CsCl-type SiRu by r2SCAN meta-GGA => DOS within ~0.2 eV of E_F 0.134 states/eV per atom
NbZrC [#160], on the lattice of TiNbC by GGA-PBEsol => DOS within ~0.2 eV of E_F 0.629 states/eV per atom, average v_F 4.080 10⁵ m/s, ħω_p (directional average) 5.075 eV, in-plane Drude plasma frequency 5.072 eV, ω_p ∥ c 5.082 eV, bulk resistivity × MFP, directional mean 9.488 10⁻¹⁶ Ω m²
Hf2TaC3 [P-3m1] by r2SCAN meta-GGA => DOS within ~0.2 eV of E_F 0.213 states/eV per atom, Hill shear modulus 216.1 GPa, aggregate Young's modulus Y (VRH) 514.4 GPa, C11 559.2 GPa, C12 131.4 GPa, C13 139.9 GPa
NbZr3N4 [#221] by DFT-LDA => DOS within ~0.2 eV of E_F 0.410 states/eV per atom
AlNaGe [#129] by WC (remark: doubtful) => DOS within ~0.2 eV of E_F 0.143 states/eV per atom
Cu3Au-type Cu3Pt by GGA-PBE (remark: doubtful) => DOS within ~0.2 eV of E_F 0.458 states/eV per atom, average v_F 5.215 10⁵ m/s
CsCl-type RuHf, on the lattice of LuRu by DFT-LDA => DOS within ~0.2 eV of E_F 0.235 states/eV per atom, average v_F 5.869 10⁵ m/s
AgLiGe [#194] by GGA-PBEsol => DOS within ~0.2 eV of E_F 0.295 states/eV per atom, Hill shear modulus 21.71 GPa, aggregate Young's modulus Y (VRH) 58.92 GPa, ħω_p (directional average) 6.420 eV, in-plane Drude plasma frequency 5.768 eV, ω_p ∥ c 7.556 eV
D022-Ga3Ti by revPBE => DOS within ~0.2 eV of E_F 0.353 states/eV per atom, average v_F 5.603 10⁵ m/s
TaMo3N4 [P-6m2] by GGA-PBEsol => DOS within ~0.2 eV of E_F 0.328 states/eV per atom, Hill shear modulus 242.0 GPa, aggregate Young's modulus Y (VRH) 597.3 GPa, C11 644.2 GPa, C12 204.0 GPa, C13 222.9 GPa
RuO2 [P42/mnm], +3% biaxial strain in the (001) plane, other dimensions held by GGA-PBEsol => DOS within ~0.2 eV of E_F 0.658 states/eV per atom, ħω_p (directional average) 3.489 eV, in-plane Drude plasma frequency 3.473 eV, ω_p ∥ c 3.522 eV, bulk resistivity × MFP, directional mean 11.85 10⁻¹⁶ Ω m², basal-plane ρλ 12.21 10⁻¹⁶ Ω m² [measured: RuO2 (P42/mnm): plasma energy = 3.16 eV (in the basal plane, for light polarised along a, at 10 K and at room temperature, from optical reflectivity, on a single crystal); unstrained RuO2 (P42/mnm): plasma energy = 5.22 eV (Drude term of Drude-Lorentz fit, bulk)]
AsAlNSb [R3m], on the lattice of InAlNSb by GGA-PBEsol => DOS within ~0.2 eV of E_F 0.437 states/eV per atom, ħω_p (directional average) 4.874 eV, in-plane Drude plasma frequency 4.740 eV, ω_p ∥ c 5.131 eV, bulk resistivity × MFP, directional mean 14.35 10⁻¹⁶ Ω m², basal-plane ρλ 14.92 10⁻¹⁶ Ω m²